Crystal; Space group; System; Method; Result; observed
NbSeS₃; P1; -; r2SCAN+rVV10, averaged at 300 K; mean hole mass 0.91 mₑ; -
SrMn₂Sb₂; P3̄m1; -; r2SCAN; magnetic moment 0.00 μB per atom; -
NbCrP; Pnma; -; PBEsol; volume 13.2 Å³ per atom; -
Cs6Na2Te; Fm-3m; -; r2SCAN+rVV10; "density 2.09 g/cm³; cohesive energy 1.40 eV/atom"; -
Rb₂ZnO₂; Cmcm; -; r2SCAN+rVV10; "density 4.27 g/cm³; cohesive energy 3.19 eV/atom"; -
potassium borohydride (KBH₄); F4̄3m; -; PBEsol, for one domain at 0 K; size of the longitudinal piezoelectric coefficient d along c 0.0 pC/N; -
huanzalaite (magnesium tungstate); -; -; r2SCAN+rVV10; magnetic moment 0.00 μB per atom; -
Tb₃As₂S; Immm; -; r2SCAN; "product of λ and the phonons' mean square energy in r2SCAN 88 meV²; logarithmic mean energy of the phonons that couple in r2SCAN 16.5 meV"; -
RbCaAs; P4/nmm; -; r2SCAN; "density 3.17 g/cm³; energy above competing phases -99 meV/atom; cohesive energy 2.94 eV/atom"; -
boron oxide-I; -; -; DD-r2SCANH; excess of the least direct gap over the band gap by DD-r2SCANH 0.27 eV; -
Bi2ICl; C2/m; gap: HSE06, wavelength: 589, thickness: 500; r2SCAN+rVV10 with independent particles and HSE06's gap, where absorption reaches 1 per μm; photon energy at which absorption reaches 1 per μm 1.26 eV; -
PdCd; P4/mmm; -; r2SCAN; "phonon-limited resistivity at 300 K along the best direction in r2SCAN 2.22 μΩ cm; ratio of the highest to the lowest resistivity by direction in r2SCAN 1.94; phonon-limited resistivity at 77 K by Ziman's formula in r2SCAN 0.65 μΩ cm; rise of the phonon-limited resistivity with temperature at 300 K in r2SCAN 0.35 % per K; Drude lifetime of the electrons at 300 K in r2SCAN 28.9 fs; plasma energy in r2SCAN 7.17 eV"; -
thallium indium diselenide (TlInSe₂); R3m; -; r2SCAN+rVV10; energy above competing phases 17 meV/atom; -
LiSc(CN₂)₂; R3̄m; -; r2SCAN+D4; volume 11.4 Å³ per atom; -
CsCl-type CaPd; Pm-3m; compare: elements; PBEsol; "volume in PBEsol 20.85 Å³ per atom; formation energy in PBEsol -0.616 eV per atom"; -
BaSrNCl; P2₁/m; -; PBEsol; calculated band gap 1.30 eV; -
Li₂Ca₃N₆; P6₃/mcm; -; r2SCAN+rVV10; calculated band gap 0.00 eV; -
niobium oxyphosphate (NbO(PO₄)); P4mm; -; r2SCAN; "density 3.98 g/cm³; cohesive energy 6.11 eV/atom"; -
LiHgAs2O6; R-3; -; the Bethe-Salpeter equation (on r2SCAN's bands); "binding energy of the lowest singlet exciton by the Bethe-Salpeter equation 0.328 eV; height of the first bright exciton above the lowest singlet 0.000 meV; separation of the lowest singlet from the first that isn't dark 0.000 meV; total oscillator strength of the first bright exciton 0.47 per nm³; best-polarised oscillator strength of the first bright exciton 1.4 per nm³; height of the lowest singlet exciton above the lowest triplet 784.0 meV"; -
PdAs₃; Im3̄; -; PBEsol; volume 20.1 Å³ per atom; -
double perovskite strontium gallium tantalate; Fm3̄m; -; DD-r2SCANH with spin-orbit coupling; excess of the least direct gap over the band gap by DD-r2SCANH 0.00 eV; -
wolframite indium tantalate; P2/c; -; r2SCAN; electronic permittivity by r2SCAN 4.49; -
Cs2GeI2Br2; Fmm2; -; r2SCAN+rVV10; magnetic moment 0.00 μB per atom; -
BPO4; Pa-3; -; r2SCAN; volume 9.6 Å³ per atom; BPO4 (P3121): volume = 9.48 Å³/atom (diffraction)